First-principles data

Calculations on ordered Sn0.1Ge0.9 in Cm with HSE06 yield a calculated band gap E_g of 0.34 eV. Experimentally, Sn0.1Ge0.9 (alloy, Fd-3m) has a smallest direct gap of 0.53 eV (film, 59 nm, 82 K, photovoltage spectroscopy). With HSE06, we obtain for Br1 Cl5 K3 Lu1 in P1 a calculated band gap E_g of 6.14 eV. Calculations on rubidium cadmium trichloride (RbCdCl3) in P63/mmc with DD-r²SCANH yield a calculated band gap E_g of 6.88 eV. With HSE06, we obtain for LiNbO3-type MgTiO3 in R3c a calculated band gap E_g of 5.14 eV. In the lab, MgTiO3 (geikielite, R-3) shows a band gap of 3.7 eV. With HSEsol, we obtain for In5AlAs3P3 in P3m1 a calculated band gap E_g of 0.94 eV. Calculations on Cu2 La1 Ni3 in P6/mmm ((0001)-plane biaxial strain: +1.2%) with r²SCAN+SOC yield a calculated band gap E_g of 0.00 eV. In experiments on unstrained Cu2 La1 Ni3 (Haucke compound, P6/mmm), the band gap is 0 eV (a metal, no gap). Calculations on CaAl2B2O7 in R32 with r2SCAN yield a calculated band gap E_g of 5.35 eV. Calculations on Ir3Zn in P-6m2 with HSE06 yield a calculated band gap E_g of 0.00 eV.